Computed values

We ran PBEsol+DMFT on HfMnCoPt in #47 ((001) in-plane biaxial strain of -0.5%) and found that its calculated band gap is 0.00 eV.
When In₃Al₂GaN₅P in #8 is calculated with PET-OMat-S (machine-learned potential) (remark: without LO-TO splitting), the highest zone-center phonon frequency is 642 cm⁻¹.
We ran MACE-MPA-0+D3(BJ) (machine-learned potential) on C₈H₈OS₂ in #2 ((001) in-plane biaxial strain of +0.5%) (remark: doubtful: it relaxed to a cell whose proportions differ from the given one's by over 8%) and found that its volume is 11.2 Å³ per atom. In the lab, unstrained C8H8OS2 (P-1) shows a volume of 10.56 Å³/atom (123 K, diffraction).
We ran r²SCAN on CuAgBiF₈ in #8 (-2.25% [100] uniaxial strain) and found that its volume is 14.4 Å³ per atom.
When IrAgCu₂Co₄ in #156 is calculated with PBEsol, the volume is 12.7 Å³ per atom.
When CsMnVF₆ in #162 is calculated with PBEsol, the density of states within about 0.4 eV of the Fermi level is 0.501 states/eV per atom, the spin polarisation near the Fermi level is 100 %, the largest spin moment on one atom is 4.228 μB and the energy relative to the P312 order is 39.49 meV/atom.
When Hf4CrFe3 in P4/mmm is calculated with PET-OMat-S (machine-learned potential), the shear modulus (Hill average) is 76.24 GPa, the Young's modulus (Hill average) is 195.8 GPa, the elastic constant C11 is 288.3 GPa, the elastic constant C12 is 82.22 GPa, the elastic constant C13 is 85.30 GPa and the elastic constant C33 is 277.6 GPa.
When FeZnPb₂O₆ in #146 (+3% [0001] uniaxial strain) is calculated with PBEsol (remark: doubtful), the volume is 12.6 Å³ per atom.
When PbS in #63 is calculated with rev-vdW-DF2, the hole mass (harmonic mean over directions) is 0.206 m_e. Measurements on PbS (Fm-3m) find a hole mass of 0.1 m_e.
We ran LDA on VRe in #221 and found that its density of states within about 0.2 eV of the Fermi level is 0.493 states/eV per atom and its mean Fermi velocity is 5.143 10⁵ m/s.
When C6H8N10O10 in P-1 (at 1.5 GPa) is calculated with r2SCAN+D3(BJ) (remark: doubtful), the hole mass (harmonic mean over directions) is 2.479 m_e.
When AgCuZnSnSe₄ in #5 (C2 configuration) is calculated with r²SCAN, the energy relative to the I-4 order is -3.059 meV/atom.